Computed values

cubic SmPd3B (Pm-3m, no. 221) / GGA-PBEsol / average volume per atom 15.9 A^3/atom [expt.: volume 14.36 Å³/atom (diffraction)]
double perovskite LiLa2RuO6 / r²SCAN+rVV10 / lowest photon energy hν with α ≥ 10 μm⁻¹ 2.335 eV / reflectance at 589 nm 24.79 % / n at 589 nm 2.979 / extinction coefficient at 589 nm 0.100 / n at 193 nm 2.304 / extinction coefficient at 193 nm 1.237
orthorhombic CaSn3Zn2O6 (Cmm2, no. 35) / rev-vdW-DF2 / average electron effective mass 0.81 m_0
orthorhombic SnBrI (Pnma, no. 62), +1% biaxial strain in the (001) plane / r²SCAN+rVV10 / average electron effective mass 0.44 m_0
monoclinic NiPtIn3 (P2/m, no. 10) / PET-OMat-S (machine-learned potential) / G_Hill 37.92 GPa / VRH Young's modulus 100.6 GPa / Poisson's ratio ν_H in the Hill approximation 0.327 / polycrystalline P-wave velocity 3.820 km/s / aggregate shear-wave velocity V_S 1.937 km/s / Debye temperature Θ_D from the average sound velocity 239.5 K
hexagonal RbAs4N3O6 (P6/mmm, no. 191) / r²SCAN+D3(BJ) / lowest photon energy hν with α ≥ 10 μm⁻¹ 4.222 eV / reflectance at 589 nm 11.21 % / n at 589 nm 2.007 / extinction coefficient at 589 nm 0.000 / n at 193 nm 2.145 / extinction coefficient at 193 nm 0.774
trigonal Hf2ZrS3Te3 (P3m1, no. 156) / rev-vdW-DF2 / average DOS within approximately ±0.2 eV of the Fermi level 0.292 states/eV per atom
tetragonal Y2AgCd (P4/mmm, no. 123), +1.2% biaxial strain in the (001) plane / BLYP / average DOS within approximately ±0.2 eV of the Fermi level 1.031 states/eV per atom / mean Fermi velocity ⟨v_F⟩ 2.669 10⁵ m/s / mean in-plane stress σ_∥ (positive = tensile) 0.848 GPa
VW3S4Te4 (P3m1) / DFT-LDA / net magnetization 0.04 Bohr magnetons per atom
monoclinic Ti2RuFeO6 (Cm, no. 8) / r2SCAN meta-GGA / ΔH_f -2.18 eV/atom
alpha-ThSi2-type LaSi2 / rVV10+SOC / calculated band gap 0.00 eV [expt.: band gap 0 eV (a metal, no gap)]
tetragonal BaCa2NP (P4/mmm, no. 123), at 1.5 GPa / HSE12s / average volume per atom 23.9 A^3/atom
Li2Ta2SeTe3 (P3m1), at 4 GPa / CHGNet 0.3.0 (machine-learned potential) / elastic stiffness c44 29.38 GPa / Poisson's ratio ν_H in the Hill approximation 0.363 / polycrystalline P-wave velocity 3.415 km/s / aggregate shear-wave velocity V_S 1.585 km/s / Debye temperature Θ_D from the average sound velocity 195.3 K
trigonal Cd2Pb3SnS6 (P3m1, no. 156) / GGA-PBEsol / average volume per atom 23.3 A^3/atom
trigonal Pb2BO3Br (P321, no. 150) / AM05 / calculated band gap 3.34 eV [expt.: band gap 3.33 eV (UV absorption edge)]
Pb2Hg3SeTe4 (I4mm) / MACE-MPA-0 (machine-learned potential) / ΔH_f -0.18 eV/atom